Calculated properties

Cs5GdO4 (P-1); r2SCAN (remark: the magnetic order is undecided); net moment 0.70 μB per atom
compound YAg (B2) with silver richness equal to 1; Quantum ESPRESSO (PBE, unrelaxed); mean surface energy 1.05 J/m²; share of {100} facets 16.3 %; share of the leading facets 71.2 %
Nb3O3Y (Pm-3m); r2SCAN; net moment 0.00 μB per atom
B2Ir2Rb (I4/mmm); r2SCAN; volume 19.3 Å³ per atom
γ-copper monoiodide; r2SCAN+D4; calculated band gap 1.71 eV [experiment: band gap 3.12 eV (zincblende, direct, T up to about 10 K)]
W (Pm-3n), (110) surface; PBE; surface energy 3.50 J/m² [experiment: W (bcc, Im-3m): mean surface energy 2.8 J/m²]
BiCl3 (R-3), (0001) surface; HSE06, with the vacuum from r2SCAN+rVV10; ionisation energy by HSE06 8.23 eV; electron affinity by HSE06 at the most stable face 4.21 eV
(001) surface of Sn-containing Si at a relative F chemical potential of −0.19 eV; VASP (PBE); clearing potential -0.626 eV; mean surface stress 0.238 N/m; distance to a phase boundary 0.11 eV; segregation energy -0.0948 eV
AgNbSe3 (Cmcm); r2SCAN; volume 21.4 Å³ per atom
NbOCl3 (niobium oxide trichloride) (P-42_1m), (1 1 0) slab; r2SCAN+rVV10; ionization potential 8.31 eV
BaGePd2 (Pmmn); r2SCAN; energy of formation -0.71 eV per atom
BaPd (Cmcm); PBE; energy of formation -0.56 eV per atom
La2ZnTiO6 (lanthanum zinc titanate) (Fm-3m); r2SCAN; calculated band gap 2.88 eV [experiment: La2ZnTiO6 (P21/c): band gap 3.9 eV (powder, diffuse reflectance)]
Lu2Se4Sn (Fd-3m); r2SCAN+rVV10; net moment 0.00 μB per atom
cubic monocalcium silicate perovskite (Pm-3m); DD-r2SCANH; calculated band gap 7.55 eV
RhVO4 (Cmcm); r2SCAN; calculated band gap 0.77 eV
Sr3AlO4F (I4/mcm); r2SCAN+U ΔSCF, scaled to measurement; estimated energy of Eu²⁺'s lowest 4f-5d absorption 2.61 eV
cadmium metagermanate ilmenite (R-3); HSE06; calculated least direct gap 3.59 eV
I2NbS2 (P-1); r2SCAN+rVV10; volume 28.8 Å³ per atom
Os4YZr (P-3m1), (0001) slab; PBE; surface energy 2.15 J/m²
B3Rh7 (P6_3mc), (10-10) slab; r2SCAN; surface energy 2.18 J/m²
AlBBaO4 (Pccn); a learned potential, on slabs that it relaxed and DFT didn't; mean surface energy of the equilibrium shape, from slabs that a learned potential relaxed and DFT didn't 0.58 J/m²; share of the equilibrium shape on its main form of face, from slabs that a learned potential relaxed and DFT didn't 43 %; flatness of the equilibrium shape, from slabs that a learned potential relaxed and DFT didn't 1.52; elongation of the equilibrium shape, from slabs that a learned potential relaxed and DFT didn't 2.43; sphericity of the equilibrium shape, from slabs that a learned potential relaxed and DFT didn't 0.76
Na2O2Zn (Pbcn); r2SCAN; energy of formation -1.54 eV per atom [experiment: Na2O2Zn (phase not stated): formation enthalpy -188 kcal/mol (298 K)]
Mg3AlP3 (P63mc); r2SCAN; density 2.27 g/cm³; energy above competing phases 133 meV/atom; cohesive energy 3.37 eV/atom